rhombohedral La2NiMnO6 (R-3)
functional: r2SCAN+U
magnetic moment: 0.50 μB per atom
expt.: La2NiMnO6 (cation-ordered double perovskite, P21/c): saturation moment per atom 0.45 μB (powder, 5 K, magnetometry)

Mn2Ca3Ge3O12 (I41/a)
functional: r2SCAN+U
magnetic moment: 0.00 μB per atom

Gd2MgCu (Fm-3m)
functional: DFT (PBE)
magnetic moment: 0.00 μB per atom

protactinium cobalt phosphide (Pa2CoP2) (P63/mmc)
functional: r2SCAN meta-GGA
remark: the magnetic order is undecided
magnetic moment: 0.07 μB per atom

InCuTeS (I212121)
functional: r2SCAN+rVV10
magnetic moment: 0.00 μB per atom

Rb2Ge3O7 (R-3)
functional: HSE06 hybrid DFT
magnetic moment: 0.00 μB per atom

cesium phosphide (Cs2P3) (R-3c)
functional: r2SCAN+rVV10
magnetic moment: 0.00 μB per atom

CuFeI4 (I-4)
functional: r2SCAN+U
magnetic moment: 0.00 μB per atom

Na-Hg compound Na3Hg2 (P42/mnm)
functional: DFT (PBE)
magnetic moment: 0.00 μB per atom

lutetium molybdenum fluoride (LuMoF6) (P4/m)
functional: r2SCAN meta-GGA
magnetic moment: 0.00 μB per atom

lithium uranium oxide (Li6UO6) (R-3m)
functional: r2SCAN meta-GGA
magnetic moment: 0.00 μB per atom

rubidium iron chloride (RbFe2Cl7) (P21)
functional: DFT (PBE)
magnetic moment: 0.00 μB per atom

Cr2RbPS (I4mm)
functional: r2SCAN meta-GGA
magnetic moment: 0.00 μB per atom

potassium tungsten technetium oxide (K2WTcO6) (Fm-3m)
functional: r2SCAN+rVV10
magnetic moment: 0.00 μB per atom

Sr3Ga2O5Cl2 (I4/mmm)
functional: r2SCAN meta-GGA
magnetic moment: 0.00 μB per atom

magnesium manganese oxide (MgMn4O8) (Cm)
functional: r2SCAN meta-GGA
magnetic moment: 0.00 μB per atom